Q: What does HSE06, corrected for spin-orbit coupling give for Ba2HgS5 (Pnma)?
A: The calculated E$_g$ is 2.7 eV.

Task: estimate the optB88-vdW result for CsGeB3O7 (Pna21).
Answer: calculated E$_g$ 4.7 eV
Measurements on it find a band gap of 5.76 eV.

Task: estimate the optB86b-vdW result for matlockite-type SrClF (P4/nmm).
Answer: isotropic shear modulus 27.5 GPa, polycrystalline Young's modulus E 70.7 GPa, isotropic transverse contraction ratio 0.284, elastic stiffness constant C$_{11}$ 93.1 GPa, elastic stiffness constant C$_{12}$ 29.9 GPa and elastic stiffness constant C$_{13}$ 41.9 GPa
When SrClF (P4/nmm) is measured, the C11 is 93.8 GPa (ultrasonic and Brillouin scattering) and the C12 is 29.6 GPa (ultrasonic and Brillouin scattering).

Q: What does RPBE give for Mg2Pb (Fm-3m)?
A: The ΔE$_f$ is 0.0 eV/atom.
When it is measured, the formation enthalpy is -52.72 kJ/mol, or -0.1821 eV/atom (antifluorite, 300 K).

Task: estimate the r2SCAN+D4 result for CoP (Pnma).
Answer: bulk elastic modulus 206 GPa

Task: estimate the DFT-PBEsol result for AgPd(IO$_3$)$_3$ (#2) (remark: it relaxed far from the starting structure).
Answer: unit-cell parameter a 7.109 Å, lattice constant b 8.814 Å, lattice parameter c 7.746 Å, angle between the a and c axes 85.52 deg and unit-cell parameter γ 91.64 deg

Task: estimate the revPBE+D3 result for Rb$_4$Ge(P$_2$S$_6$)$_2$ (#15).
Answer: ΔE$_f$ -0.7 eV/atom

Q: What does AM05 give for Heusler Ni$_2$NbSn?
A: The ΔE$_f$ is -0.3 eV/atom.

Task: estimate the vdW-DF2 result for rocksalt strontium selenide (#225).
Answer: bulk elastic modulus 40 GPa
Experimentally, SrSe (Fm-3m) has a bulk modulus of 45 GPa (powder, high-pressure X-ray diffraction).

Task: estimate the r2SCAN+rVV10 result for niobium tin carbide MAX phase (#194).
Answer: ΔE$_f$ -0.5 eV/atom

Task: estimate the G₀W₀@r2SCAN, plus r2SCAN's shift by spin-orbit coupling result for CsLaP$_4$O$_{12}$ (#4) (r²SCAN-relaxed geometry).
Answer: calculated E$_g$ 9.1 eV

Task: estimate the r2SCAN, Reuss's bound at 300 K result for α-Al2O3 (R-3c).
Answer: bulk elastic modulus 247 GPa
When it is measured, the bulk modulus is 252 GPa (corundum).

Q: What does r2SCAN+D3 give for EuZnGeS4 (Fddd)?
A: The net magnetization is 0.5 Bohr magnetons per atom.

Q: What does r2SCAN0 give for rocksalt cesium hydride?
A: The isotropic shear modulus is 6.81 GPa, the polycrystalline Young's modulus E is 16.6 GPa, the isotropic transverse contraction ratio is 0.219, the elastic stiffness constant C$_{11}$ is 24.7 GPa, the elastic stiffness constant C$_{12}$ is 2.4 GPa and the elastic stiffness constant C$_{13}$ is 2.4 GPa.

Task: estimate the DFT-r2SCAN result for C14 TiCr$_2$ (#194).
Answer: net magnetization 0.0 Bohr magnetons per atom

Task: estimate the DFT-PBE result for ZnCr2Se4 (Fd-3m).
Answer: unit-cell parameter a 10.593 Å
In experiments on it, a = 10.443 Å (cubic).

Q: What does DFT-PBEsol give for 3R-cuprous chromite (remark: the highest of several in any direction)?
A: The zone-center LO phonon frequency is 728 cm^-1.

Task: estimate the RPBE result for LiNbO3-type lithium tantalate.
Answer: unit-cell parameter a 5.248 Å and lattice parameter c 14.044 Å
Experiment gives it a = 5.154, c = 13.784 Å (298 K, melt Ta/Li ratio 1.000).

Q: What does RPBE give for m-lithium metazirconate?
A: The ΔE$_f$ is -2.6 eV/atom.
When it is measured, the formation enthalpy is -1757.3 kJ/mol (298 K).

Task: estimate the r2SCANh result for CsLu$_7$Se$_{11}$ (#64).
Answer: calculated E$_g$ 2.5 eV

Q: What does MS2 give for LaIr$_3$ (#166)?
A: The ΔE$_f$ is -0.5 eV/atom.

Task: estimate the vdW-DF-cx result for LuCoC$_2$ (#38).
Answer: atomic volume 11 Å3/atom

Task: estimate the an optimally tuned hybrid with spin-orbit coupling result for Cs$_2$HgSn$_3$S$_8$ (#19) (cell and ions relaxed in r2SCAN+rVV10).
Answer: calculated minimum direct band gap 3.20 eV
When Cs2HgSn3S8 (P212121) is measured, the band gap is 2.72 eV (orthorhombic).

Task: estimate the r2SCAN0 result for Sm$_2$Mn$_3$Sb$_4$S$_{12}$ (#12) (remark: 4f levels left out).
Answer: calculated E$_g$ 2.7 eV
Experiment gives it an optical gap of 1.5 eV.